First-principles data

rhombohedral Sr$_{2}$PtZn in R3m / GGA-PBEsol / Debye temperature from elastic constants 143.5 K
orthorhombic LaYO$_{2}$BrI in Imm2 / r²SCAN+D3(BJ)-ATM / hole eff. mass (directional harmonic avg.) 0.859 m0 / mixing energy relative to Y$_{2}$O$_{2}$BrI and La$_{2}$O$_{2}$BrI in the P4mm structure 13.06 meV per atom
cubic Ru$_{3}$Al in Fm$\bar{3}$m / TM / magnetic moment 0.35 μB per atom
trigonal CsLaSe$_{2}$ in P$\bar{3}$m1 / GGA-PBEsol / frequency of the lowest Γ-point optical mode (negative values denote imaginary frequencies) 40.00 cm-1 / mean electronic dielectric constant ε$_{∞}$ 5.443 / average lattice thermal conductivity at 300 K 1.607 W/m·K / κ$_{L}$ (⊥ c, 300 K) 1.916 W/m·K / lattice thermal conductivity parallel to c (300 K) 0.990 W/m·K / lattice thermal conductivity (κ$_{xx}$ + κ$_{yy}$ + κ$_{zz}$)/3 at 300 K with one isotope per element 1.614 W/m·K
Ag3Ga in Pm-3m / r²SCAN / V/N 16.9 Å³/atom
triclinic W$_{8}$NbMo in P$\bar{1}$ / GGA-PBEsol / v$_{L}$ (polycrystal) 5.347 km s⁻¹ / transverse acoustic velocity v$_{T}$ in polycrystalline form 2.893 km s⁻¹ / Debye temperature from elastic constants 383.1 K
tetragonal K$_{2}$FeGeTe$_{4}$ in I$\bar{4}$2m, +0.5% axial strain in the [001] direction / r²SCAN / frequency of the lowest Γ-point optical mode (negative values denote imaginary frequencies) -292.8 cm-1
cubic NiSiP in F$\bar{4}$3m / r²SCAN / frequency of the lowest Γ-point optical mode (negative values denote imaginary frequencies) 225.4 cm-1
orthorhombic KNa$_{2}$SbS$_{2}$Se$_{2}$ in Fmm2 / HSE12s (remark: doubtful: it includes the strain energy of another functional's geometry) / mixing energy relative to Na$_{3}$SbS$_{2}$Se$_{2}$ and K$_{3}$SbS$_{2}$Se$_{2}$ in the Fmm2 structure -20.80 meV per atom
B5P2AsBi2 in C2, at 5 GPa / HSE / theoretical energy gap 1.48 eV
monoclinic ordered MgSiP$_{0.5}$SbAs$_{0.5}$ in C2 / GGA-PBEsol (remark: doubtful) / mean electronic dielectric constant ε$_{∞}$ 11.93 / static refractive index n(0) averaged over directions 3.453
B2 NiMn in Pm-3m, +0.8% uniaxial strain along [110] / rSCAN / near-Fermi-level density of states (DOS, window half-width ≈ 0.2 eV) 0.551 states/eV per atom / average Fermi velocity 4.102 10⁵ m/s / spin polarisation near the Fermi level -41.95 % / largest local magnetic moment (spin contribution) 3.852 μB
orthorhombic AsPO$_{4}$ in Cmcm / LDA (remark: doubtful: it relaxed to a cell whose proportions differ from the given one's by over 8%) / formation energy -2.02 eV/atom
tetragonal Y$_{3}$Ru$_{2}$Au in P4/mmm / r²SCAN-L / formation energy -0.55 eV/atom
monoclinic ordered Al$_{0.75}$Ga$_{0.25}$P$_{0.5}$Sb$_{0.5}$ in C2 / PET-OMAD-S+D3(BJ) (machine-learned potential) / v$_{L}$ (polycrystal) 5.372 km s⁻¹ / transverse acoustic velocity v$_{T}$ in polycrystalline form 2.956 km s⁻¹ / Debye temperature from elastic constants 342.7 K
cubic AgCo$_{4}$Sn in F$\bar{4}$3m / GGA-PBEsol / magnetic moment 0.99 μB per atom
foordite (SnNb$_{2}$O$_{6}$), -3.6% axial strain in the [100] direction / DD-RSH-CAM / theoretical smallest direct gap 2.909 eV
rhombohedral ordered AlAs$_{0.2}$Sb$_{0.8}$ in R3m / HSE / theoretical smallest direct gap 1.120 eV
Sn2Ge3S2Se3 in R3m, -2.25% uniaxial strain along [0001] / HSE / theoretical energy gap 0.36 eV
AlAsO4 in I-4 / MS-PBEl / V/N 17.0 Å³/atom; vs experimental value: AlAsO4 (P3121): volume 13.68 Å³/atom (diffraction)
tetragonal Rb$_{2}$CdGeSe$_{4}$ in I$\bar{4}$2m / PET-OMat-S (machine-learned potential) / VRH shear modulus G 8.21 GPa / Hill Young's modulus E$_{H}$ 21.30 GPa / second-order elastic constant C$_{11}$ 29.25 GPa / second-order elastic constant C$_{12}$ 9.43 GPa / second-order elastic constant C$_{13}$ 6.41 GPa / second-order elastic constant C$_{33}$ 61.21 GPa
AgTi₂ZrN in P4/mmm, tetragonal / vdW-DF3-opt2 / V/N 15.2 Å³/atom
Y4NO3 in Pm-3m / HSE12s+SOC / theoretical energy gap 0.00 eV
tetragonal Mn$_{2}$FeGa in P4/mmm / WC / near-Fermi-level density of states (DOS, window half-width ≈ 0.2 eV) 0.830 states/eV per atom / average Fermi velocity 2.506 10⁵ m/s / spin polarisation near the Fermi level -4.75 % / largest local magnetic moment (spin contribution) 1.942 μB
MgSO4 in Pmn21 / LDA / V/N 10.3 Å³/atom; vs experimental value: MgSO4 (Pnma): volume 11.39 Å³/atom (300 K, diffraction)
trigonal MgCd$_{2}$Zn$_{3}$S$_{6}$ in P3m1 / PBEsol+D3(BJ) / V/N 21.4 Å³/atom
rhombohedral Zn$_{3}$Ge$_{5}$ in R$\bar{3}$m / MACE-MPA-0 (machine-learned potential) (remark: doubtful: it relaxed to a cell whose proportions differ from the given one's by over 8%) / second-order elastic constant C$_{11}$ 65.75 GPa / second-order elastic constant C$_{12}$ 55.28 GPa / second-order elastic constant C$_{13}$ 57.68 GPa / second-order elastic constant C$_{33}$ 74.44 GPa / second-order elastic constant C$_{44}$ 25.37 GPa
tetragonal ordered CdS$_{0.5}$Se$_{0.5}$ in I4$_{1}$/amd, (001)-plane biaxial strain: +1.5%, cell clamped out of plane / r²SCAN (remark: without LO-TO splitting) / highest Γ-point phonon frequency 239 cm-1
tetragonal Rb$_{2}$TiCl$_{4}$Br$_{2}$ in I4/mmm, (001) biaxial strain, ε = +1.6% / r²SCAN+rVV10 / theoretical smallest direct gap 1.990 eV
orthorhombic ordered Zn$_{0.5}$Hg$_{0.5}$Se$_{0.25}$Te$_{0.75}$ in Pmm2 / GGA-PBEsol / theoretical energy gap 0.00 eV
rhombohedral ordered LiZnP$_{0.5}$Sb$_{0.5}$ in R3m / SevenNet-0 (machine-learned potential) / formation energy -0.42 eV/atom
TiW in P4/nmm / HSE12s / theoretical energy gap 0.00 eV